First-principles data

SCAN run on vacancy-ordered double perovskite SnRb2Cl6 finished: energy of formation = -1.74 eV per atom [experiment: formation enthalpy -1529 kJ/mol, or -1.761 eV/atom (powder, 298 K, solution calorimetry)]
r²SCAN run on CdSiS3, free-standing 2D crystal (remark: doubtful: it includes the strain energy of another functional's geometry) finished: energy of formation = -0.33 eV per atom
GGA-PBE run on Sc4Y3N7 (space group No. 12), C2/m-type order, 48% pairs of dissimilar atoms finished: energy of formation = -1.79 eV per atom
PET-MAD-S 1.6+D3(BJ) (machine-learned potential) run on ordered KTa0.5Nb0.5S3 (space group No. 225) finished: energy of formation = -1.28 eV per atom
r²SCAN run on Nb2SrKO6 (space group No. 123) finished: energy of formation = -3.03 eV per atom
r²SCAN+rVV10 run on Ga2AlPSb2 (space group P3m1) (remark: doubtful: it includes the strain energy of another functional's geometry) finished: energy of formation = -0.23 eV per atom
RPBE run on Zr2CN (space group P4mm) (remark: doubtful: it includes the strain energy of another functional's geometry) finished: energy of formation = -1.29 eV per atom
GGA-PBEsol run on KCoMnAs2 (space group I-4m2) finished: energy of formation = -0.37 eV per atom